Within rSCAN, Ba$_{2}$SbCl (R-3m, rhombohedral) is found to have a computed minimum direct band gap of 1.211 eV.

Ag$_{3}$As$_{11}$ (Cm, monoclinic) was studied in DSH, where its computed minimum direct band gap equals 1.240 eV.

Within B1WC, ordered Sn$_{0.5}$Ge$_{0.5}$O$_{2}$ (Cmmm, orthorhombic) (ε$_{biax}$ = +3% in the (001) plane) is found to have a computed minimum direct band gap of 2.301 eV.

Within TASK, zinc-blende InSb (F-43m) (at 3 GPa) is found to have a computed minimum direct band gap of 0.752 eV. Experimentally, InSb (F-43m) at ambient pressure has a band gap of 0.16 eV.

Ba$_{4}$H$_{4}$IBr$_{3}$ (I4mm, tetragonal) was studied in HSE, where its computed minimum direct band gap equals 4.083 eV.

Within HSE, Rb$_{3}$K$_{3}$TeS$_{2}$Se$_{3}$ (R3, rhombohedral) is found to have a computed minimum direct band gap of 2.086 eV.

Within HISS+SOC, Ca3P2O8 (C2/m) is found to have a computed minimum direct band gap of 8.537 eV.

Within TASK, ordered Mg$_{0.75}$Zn$_{0.25}$O (Cmmm, orthorhombic) is found to have a computed minimum direct band gap of 5.501 eV.

Within DSH, MgAg$_{2}$SnS$_{4}$ (P-42m, tetragonal) (ε$_{biax}$ = -2% in the (001) plane) is found to have a computed minimum direct band gap of 2.266 eV.

ordered Ga$_{0.4}$Sc$_{0.4}$Al$_{0.2}$N (R3m, rhombohedral) (at 3 GPa) was studied in DD-r2SCANH, where its computed minimum direct band gap equals 2.675 eV.

GeSi$_{2}$C$_{3}$ (Cm, monoclinic) (ε$_{biax}$ = -1% in the (001) plane) was studied in HSE03, where its computed minimum direct band gap equals 2.553 eV.

Ga$_{2}$BiAsO$_{8}$ (Cmmm, orthorhombic) was studied in HSE, where its computed minimum direct band gap equals 1.408 eV.

Within HSE, Sn$_{4}$Ge$_{2}$SeTe$_{5}$ (P3m1, trigonal) is found to have a computed minimum direct band gap of 0.373 eV.

Within PBE0, GeSiN2O (Cm) (+1% biaxial strain in the (001) plane) is found to have a computed minimum direct band gap of 6.157 eV.

Within SCAN, ordered Sn$_{0.25}$Ge$_{0.5}$Si$_{0.25}$O$_{2}$ (P2/m, monoclinic) is found to have a computed minimum direct band gap of 2.603 eV.

Within HSE, Ca2SnTe3 (Immm) (+2% uniaxial strain along [010]) is found to have a computed minimum direct band gap of 1.653 eV.